{"formula": "monoclinic titanium oxide TiO2", "sg": "C2/c", "xc": "PBEsol", "cell volume per atom [Å³/atom]": 16.3, "observed": "TiO2 (P42/mnm): volume = 10.39 Å³/atom (diffraction)"}
{"formula": "monoclinic calcium vanadium oxide CaV4O7", "sg": "C2/c", "xc": "PBE+U", "cell volume per atom [Å³/atom]": 15.2}
{"formula": "rhombohedral Sb", "sg": "R-3m", "case": "+2% biaxial strain in the (0001) plane", "xc": "PBE", "cell volume per atom [Å³/atom]": 32.4, "observed": "unstrained Sb (R-3m): volume = 29.99 Å³/atom (78 K, diffraction)"}
{"formula": "trigonal Al2NP", "sg": "P3m1", "xc": "r2SCAN", "cell volume per atom [Å³/atom]": 15.0}
{"formula": "tetragonal Zr4CAs4", "sg": "I4/mmm", "case": "under 1.5 GPa", "xc": "MACE-MPA-0+D3(BJ) (machine-learned potential)", "cell volume per atom [Å³/atom]": 24.9}
{"formula": "HfRh3", "sg": "Pm-3m", "xc": "PET-MAD-S 1.6 (machine-learned potential)", "cell volume per atom [Å³/atom]": 15.0, "observed": "volume = 14.96 Å³/atom (diffraction)"}
{"formula": "orthorhombic Pt2GeSi", "sg": "Pmc21", "xc": "PBE", "cell volume per atom [Å³/atom]": 16.2}
{"formula": "hexagonal Al2PBr", "sg": "P-6m2", "case": "under 4 GPa", "xc": "rev-vdW-DF2", "cell volume per atom [Å³/atom]": 23.3}
{"formula": "trigonal SnCd2Se2Te", "sg": "P3m1", "case": "under 6 GPa", "xc": "LDA", "cell volume per atom [Å³/atom]": 22.8}
{"formula": "orthorhombic platinum lead bismuth antimonide Pt4PbBi2Sb", "sg": "Pmm2", "case": "ε_biax = -1.5% in the (001) plane", "xc": "PBE", "cell volume per atom [Å³/atom]": 22.7}
{"formula": "orthorhombic Si3GeO8", "sg": "Cmmm", "xc": "PBEsol", "cell volume per atom [Å³/atom]": 8.2}
{"formula": "orthorhombic gallium aluminum nitride GaAlN2", "sg": "Ima2", "xc": "PBEsol", "cell volume per atom [Å³/atom]": 10.9}
{"formula": "cubic cesium tantalum niobium oxide Cs2TaNbO6", "sg": "Fm-3m", "case": "under 2.5 GPa", "xc": "PET-OMAD-S (machine-learned potential)", "cell volume per atom [Å³/atom]": 13.5}
{"formula": "delafossite CuInO2", "sg": "R-3m", "xc": "SevenNet-0 (machine-learned potential)", "cell volume per atom [Å³/atom]": 14.2, "observed": "volume = 13.60 Å³/atom (diffraction)"}
{"formula": "Zr4WC5", "sg": "R-3m", "xc": "PBE", "cell volume per atom [Å³/atom]": 12.4}
{"formula": "wurtzite ZnSe", "sg": "P63mc", "xc": "PBE", "cell volume per atom [Å³/atom]": 23.8, "observed": "volume = 22.39 Å³/atom (diffraction)"}
{"formula": "rock-salt GeS", "sg": "Fm-3m", "case": "under 5 GPa", "xc": "PBEsol", "cell volume per atom [Å³/atom]": 17.8, "observed": "GeS (Pnma) at ambient pressure: volume = 20.54 Å³/atom (diffraction)"}
{"formula": "tetragonal lanthanum cobalt platinum silicide LaCoPtSi2", "sg": "I-4m2", "xc": "PET-OMat-S (machine-learned potential)", "cell volume per atom [Å³/atom]": 17.3}
{"formula": "hexagonal tungsten chromium nitride WCr3N4", "sg": "P-6m2", "case": "ε_biax = -0.8% in the (11-20) plane", "xc": "SevenNet-0 (machine-learned potential)", "cell volume per atom [Å³/atom]": 8.9}
{"formula": "AlBP2", "sg": "R3m", "xc": "PBE", "cell volume per atom [Å³/atom]": 16.2}
{"formula": "Ti3NiSi8", "sg": "Pm-3m", "xc": "LDA", "cell volume per atom [Å³/atom]": 15.8}
{"formula": "gamma-Fe2SiO4", "case": "ε_biax = -1.5% in the (001) plane", "xc": "PET-OMat-S (machine-learned potential)", "cell volume per atom [Å³/atom]": 10.2, "observed": "unstrained Fe2SiO4 (Fd-3m): volume = 9.98 Å³/atom (293 K, diffraction)"}
{"formula": "ZrO2", "sg": "Pnma", "xc": "rigid-ion Morse (force field)", "cell volume per atom [Å³/atom]": 22.0, "observed": "ZrO2 (P21/c): volume = 11.73 Å³/atom (298 K, diffraction)"}
{"formula": "tetragonal barium calcium tin oxide BaCaSn2O6", "sg": "P4/mmm", "xc": "MACE-MPA-0 (machine-learned potential)", "cell volume per atom [Å³/atom]": 14.0}